First-principles data

## C22H18O2 (#2), under an applied pressure of 1 GPa
rVV10 results
lattice constant a: 7.955 Å
unit cell dimension b: 9.235 Å
unit-cell edge length c: 10.21 Å
crystal density: 1.470 g cm⁻³
mean nearest-neighbor separation: 1.147 Å
min. C–1NN distance: 1.085 Å
expt.: C22H18O2 (P-1): a = 8.128, b = 9.465, c = 10.758 Å (single crystal, 100 K, single-crystal X-ray diffraction, on the paper's own axes)

## Ta3TiC4 (Pm-3m)
MS2 results
volume per atom: 10.8 Å3/atom

## Ba2LaTaO6 (#148), ε_[1-100] = +0.75%, uniaxial
PBEsol results
total energy per atom referenced to zero strain: -0.837 meV atom⁻¹
uniaxial normal stress (compression negative): 0.528 GPa

## Mg4IrPtAl2 (#187), biaxial ε_∥ = -1%, (0001) plane
r2SCAN results
ε_zz (z normal to the (0001) plane): 0.740 %

## CrMn2Pt (Fm-3m), on the lattice of CrMn2Co
PBEsol results
remark: doubtful
DOS within ~0.2 eV of E_F: 1.115 states/eV per atom
mean magnitude of the group velocity on the Fermi surface: 2.453 10⁵ m/s
spin polarization around the Fermi energy: -5.88 %
G_Hill: 59.12 GPa
E_VRH: 167.7 GPa
second-order elastic constant C11: 357.1 GPa

## ScBiO3 (#9)
PBEsol results
min. Bi–1NN distance: 2.193 Å
d_max from Bi to its first coordination shell: 2.461 Å

## Rb2AgYF6 (Fm-3m), on the lattice of Rb2KYF6
B3LYP results
calculated smallest direct gap: 5.430 eV
optical transition energy (median): 15.83 eV

## Mg2HfAsO6 (#146)
AM05 results
calculated energy band gap: 0.00 eV

## Cd2Sn2S3Se (#166), fixed Pb2Sn2S3Se cell
PBEsol results
remark: doubtful: the gap is so narrow that the bands may be inverted
directionally averaged hole effective mass (harmonic mean): 0.388 m_e

## ordered In0.4Al0.6P (#160)
TPSS results
effective mass of electrons: 0.35 m_e

## CeFeC2 (#9)
LDA results
volume per atom: 12.0 Å3/atom

## Sr4SiGeO8 (#65)
LAK results
calculated smallest direct gap: 4.322 eV

## NaInO2 (#166)
r²SCAN0 results
calculated smallest direct gap: 4.798 eV
expt.: band gap = 3.9 eV (rhombohedral delafossite, powder, diffuse reflectance spectroscopy)

## BiSb3S3 (#166)
HISS results
calculated energy band gap: 0.00 eV

## C2BrNO (#2), fixed C2ClNO cell
HSE06+D3 results
remark: doubtful
directionally averaged hole effective mass (harmonic mean): 3.404 m_e

## ordered Cs0.75K0.25O2 (#5)
HSE06 results
remark: doubtful: it includes the strain energy of another functional's geometry
heat of formation: -0.52 eV atom⁻¹

## Pb3STe2 (#71), biaxial ε_∥ = -1.5%, (010) plane
PBEsol results
total energy per atom referenced to zero strain: 6.446 meV atom⁻¹
average in-plane stress (σ_xx + σ_yy)/2 (tensile > 0): -2.300 GPa

## cubic perovskite BaVO3
LDA results
remark: doubtful
magnetic moment: 0.04 μB/atom

## Sc2ZrNiCu2Al3 (Amm2), +1.5% biaxial strain in the (100) plane
r²SCAN+rVV10 results
volume per atom: 16.2 Å3/atom

## Ba2BiPO2Te3 (#8)
PBEsol results
directionally averaged hole effective mass (harmonic mean): 0.280 m_e

## RuZrNbN2 (#160), ε_[0001] = -2%, uniaxial
MACE-MPA-0 (machine-learned potential) results
volume per atom: 12.4 Å3/atom

## SeO2 (#26), biaxial ε_∥ = -2%, (010) plane
LDA results
effective mass of electrons: 1.13 m_e

## TiSnTaS6 (#156), ε_[11-20] = -1%, uniaxial
r²SCAN+D3(BJ) results
DOS within ~0.2 eV of E_F: 0.292 states/eV per atom
total energy per atom referenced to zero strain: 0.944 meV atom⁻¹
uniaxial normal stress (compression negative): -1.486 GPa

## NbCo4Pt (F-43m), +1.5% biaxial strain in the (001) plane
GAM results
DOS within ~0.2 eV of E_F: 1.492 states/eV per atom
spin polarization around the Fermi energy: -70.94 %
largest atomic spin magnetic moment: 1.698 Bohr magnetons